{"compound": "Ni3V2", "space_group": "I4/mmm, tetragonal", "method": "PBEsol", "theoretical electronic band gap [eV]": 0.0}
{"compound": "AuSr2P", "space_group": "R3m, rhombohedral", "method": "optB88-vdW", "minimum optical phonon frequency ω_min at the Γ point (imaginary modes negative) [1/cm]": 61.09}
{"compound": "Ca2Na2PAs", "space_group": "P4mm, tetragonal", "method": "PBEsol", "remark": "without LO-TO splitting", "highest optical phonon frequency at Γ [1/cm]": 256}
{"compound": "MoTaCN", "space_group": "R3m, rhombohedral", "method": "PET-OMAD-S (machine-learned potential)", "bulk modulus B0 [GPa]": 288}
{"compound": "Sn2TlKBr6", "space_group": "R3, rhombohedral", "method": "PBEsol", "mass per unit volume [g/cm³]": 4.414, "avg. NN distance rNN [Å]": 2.968, "cell parameter a [Å]": 7.926, "c lattice constant [Å]": 19.92, "average bond length from Tl to its 6 closest atoms [Å]": 3.313, "average bond length from K to its 6 closest atoms [Å]": 3.332}
{"compound": "α-gallium nitride", "system": "+3% biaxial strain in the (11-20) plane", "method": "PBEsol", "volume [Å³ per atom]": 12, "experiment": "unstrained GaN (P63mc): volume 11.52 Å³/atom (diffraction)"}
{"compound": "NiFe4Cr", "space_group": "F-43m, cubic", "method": "PBEsol", "remark": "doubtful", "elastic constant C44 [GPa]": 137.4, "maximum site-projected spin moment [μB]": 1.968, "Poisson's ratio (Voigt–Reuss–Hill average)": 0.239, "vL (polycrystal) [km/s]": 6.517, "polycrystalline transverse sound velocity [km/s]": 3.815, "Debye temperature from elastic constants [K]": 564.4}
{"compound": "InHf4LiC2", "space_group": "P-6m2, hexagonal", "method": "HSE06", "theoretical electronic band gap [eV]": 0.0}
{"compound": "AlB3As4", "space_group": "R3m, rhombohedral", "system": "on the lattice of AlB3P4", "method": "r2SCAN", "minimum optical phonon frequency ω_min at the Γ point (imaginary modes negative) [1/cm]": 54.11}
{"compound": "ScCsTe2", "space_group": "P63/mmc, hexagonal", "method": "HSE06", "ΔHf [eV per atom]": -1.4}
{"compound": "ZnCuAgBa", "space_group": "R3m, rhombohedral", "method": "r2SCAN", "e-ph resistivity at room temperature (I ∥ ab) [μΩ-cm]": 18.70, "ρc (phonon-limited, 300 K) [μΩ-cm]": 69.49, "total EPC strength λ": 0.505, "conduction-electron mean free path at room temperature [nm]": 6.258}
{"compound": "AgCuCa10", "space_group": "I4/mmm, tetragonal", "system": "+2.4% biaxial strain in the (110) plane", "method": "PBEsol", "D(E) averaged from about 0.4 eV below to about 0.4 eV above EF [states/eV per atom]": 1.060, "E_strained − E_unstrained [meV per atom]": 5.736, "average in-plane normal stress (+ tensile, − compressive) [GPa]": 1.042}
{"compound": "NbW2HfSi4", "space_group": "Pmm2, orthorhombic", "method": "r2SCAN", "ΔHf [eV per atom]": -0.2}
{"compound": "AlGaB2N4", "space_group": "Pm, monoclinic", "method": "HSE06", "theoretical minimum direct band gap [eV]": 5.488}
{"compound": "GaInCr2O6", "space_group": "Pm, monoclinic", "method": "HSE06", "remark": "doubtful: the cells may differ in a second way, such as a distortion that only some of them made, so their differences needn't come from the stated change", "volume [Å³ per atom]": 11}
{"compound": "Zr2PtPd", "space_group": "Cmmm", "method": "LDA", "ΔHf [eV per atom]": -0.8}
{"compound": "Sn2Ag2LaSr", "space_group": "P-3m1, trigonal", "method": "HSE06", "elastic constant C33 [GPa]": 52.35, "elastic constant C44 [GPa]": 26.17, "Poisson's ratio (Voigt–Reuss–Hill average)": 0.242, "vL (polycrystal) [km/s]": 3.600, "polycrystalline transverse sound velocity [km/s]": 2.099, "Debye temperature from elastic constants [K]": 228.3}
{"compound": "B3 beryllium selenide", "system": "+0.8% biaxial strain in the (110) plane", "method": "PBEsol", "E_strained − E_unstrained [meV per atom]": 0.967, "average in-plane normal stress (+ tensile, − compressive) [GPa]": 1.411}
{"compound": "ZnBeTe2", "space_group": "R3m, rhombohedral", "method": "PBEsol", "remark": "doubtful: it relaxed to a cell whose proportions differ from the given one's by over 8%", "low-frequency dielectric constant": 10}
{"compound": "CdLa2Ba", "space_group": "P4mm, tetragonal", "method": "AM05", "D(E) averaged from about 0.2 eV below to about 0.2 eV above EF [states/eV per atom]": 1.273}
{"compound": "ScNaS2", "space_group": "R3m, rhombohedral", "method": "PBEsol", "elastic constant C13 [GPa]": 23.96, "elastic constant C33 [GPa]": 101.6, "elastic constant C44 [GPa]": 17.37, "Poisson's ratio (Voigt–Reuss–Hill average)": 0.275, "vL (polycrystal) [km/s]": 5.855, "polycrystalline transverse sound velocity [km/s]": 3.263}
{"compound": "GaZn2La3", "space_group": "P4/mmm, tetragonal", "method": "r2SCAN+D3(BJ)-ATM", "ΔHf [eV per atom]": -0.4}
{"compound": "InCoPt2", "space_group": "P4/mmm, tetragonal", "method": "WC", "magnetic moment per atom [μB/atom]": 0.5}
{"compound": "Ba3V2O8", "space_group": "R-3m", "method": "HLE17", "theoretical minimum direct band gap [eV]": 3.912, "experiment": "optical gap 3.57 eV (powder, diffuse reflectance edge)"}